Calculated properties

| Crystal | Space group | Theory | Result | expt. |
|---|---|---|---|---|
| langasite-type BTGS | - | hybrid DFT (HSE06) | volume per atom 14.3 Å^3/atom | volume 14.17 Å³/atom (298 K, diffraction) |
| FeHg$_{12}$Mg$_{3}$S$_{16}$ | I$\bar{4}$3m | hybrid DFT (HSE06) | calculated VBM–CBM gap 1.13 eV | - |